Computed values

B1WC predicts that phosphorus incorporated on the nitrogen sublattice (4-fold site) in β-NaN3 (1 in 39) has a computed widest gap in the density of states around EF of 4.086 eV and a computed energy separation between the highest filled and lowest empty states of 4.086 eV.

rev-vdW-DF2 gives a sheet of HfTaTi2Se8 (C2/m) (1 layer) a work function of 5.21 eV.

PBEsol predicts that Na2ThAs2 (P-3m1) has an average electron effective mass of 0.52 m0.

r2SCAN predicts that the (100) face of PtK2RbO4 (#119) (9.5 Å film) has a surface energy γ of 0.59 J/m².

SevenNet-l3i5 (machine-learned potential) predicts that NaCu3ZrTe2S2 (Cmm2) has a V/N of 24.0 Å^3/atom.

HSE06+D3(BJ) predicts that a neutral missing sulfur atom (next to 2 Mo and 1 Ti) in MoWTi2S8 (#25) (24-atom cell, from the pure elements) (remark: doubtful: it includes the strain energy of another functional's geometry) has an E_f of 2.72 eV.

Measurements on LiO (P63/mmc) find an optical gap of 3.0 eV (powder, 295 K, UV/Vis diffuse reflectance). WC predicts that LiO (#187) has a computed electronic band gap of 1.50 eV.

In the lab, Fe3Si (Fm-3m) shows an ordered moment of 2.4 μB (for Fe). SOGGA11 predicts that Fe3Si (Fm-3m) has a density of electronic states g(E) within roughly 0.4 eV on either side of the Fermi level of 1.041 states/eV per atom, a near-EF spin polarization of 19.52 % and a largest atomic spin magnetic moment of 2.457 μB.

r²SCAN+SOC predicts that a neutral C vacancy (next to 6 Nb) in Zr2Nb2C3 (R-3m) (28-atom cell, from the pure elements) has an E_f of 0.50 eV.

HSE06 gives the (100) face of ordered AlP0.6Sb0.4 (#44) (6.1 Å film) a computed electronic band gap of 0.71 eV.

MACE-MPA-0 (machine-learned potential) gives gallium incorporated on the aluminum sublattice (next to 9 Al and 3 Cu) in Al3CuTi4 (#156) (1 in 12) a substitutional energy of 0.04 eV.

optPBE-vdW gives a neutral missing silicon atom (next to 4 Ge, 1 Mo, 1 Si and 4 W) in MoWGeSi3 (#123) (48-atom cell) a density of electronic states g(E) within roughly 0.4 eV on either side of the Fermi level of 0.273 states/eV per atom.

PBEsol predicts that InAgGd (#189) has a heat of formation of -0.48 eV per atom.

HISS predicts that the (100) face of MoNb3CN2 (#71) (8.7 Å film) has a work function of 3.16 eV.

WC predicts that a (110) film of La3CuO6 (about 10 Å thick (on the ordered crystal's own axes), with Se for the outermost O) has an electron affinity of 5.13 eV.

r2SCAN predicts that HfTa3Ge2 (Fmm2) has a computed electronic band gap of 0.00 eV.

LDA+U predicts that ZnCdSi2As4 (#82) has a V/N of 22.0 Å^3/atom.

LDA (VWN) predicts that InSc3Mg (#63) has a density of electronic states g(E) within roughly 0.2 eV on either side of the Fermi level of 1.274 states/eV per atom.

r2SCAN predicts that Ga2Ir4Ca4SiGe (#107) has a mass density of 7.894 g/cc, an avg. NN distance rNN of 2.644 angstrom, an a of 5.970 angstrom, a c of 13.80 angstrom, a Si–neighbour distance averaged over the 4 closest atoms of 2.391 angstrom and a Ge–neighbour distance averaged over the 4 closest atoms of 2.497 angstrom.

r²SCAN+SOC gives tungsten incorporated on the zirconium sublattice (next to 4 Co and 3 Ni) in Ni3CoZr4 (#25) (1 in 16) a density of electronic states g(E) within roughly 0.4 eV on either side of the Fermi level of 0.671 states/eV per atom.

r2SCAN gives Ni3V (#59) an a of 4.066 angstrom, a b of 4.924 angstrom, a c of 4.339 angstrom, a mass density of 8.679 g/cc, an avg. NN distance rNN of 2.459 angstrom and a minimum interatomic distance of 2.456 angstrom.

r2SCAN predicts that GePbC (P-3m1) has a heat of formation of 0.81 eV per atom.

PBEsol gives FeZrSb (#186) (remark: without LO-TO splitting) a highest Γ-point phonon frequency of 237 cm^-1.

HSE12 gives the (010) face of AlIn2As2Sb (#8) (10.8 Å film) a computed electronic band gap of 1.59 eV.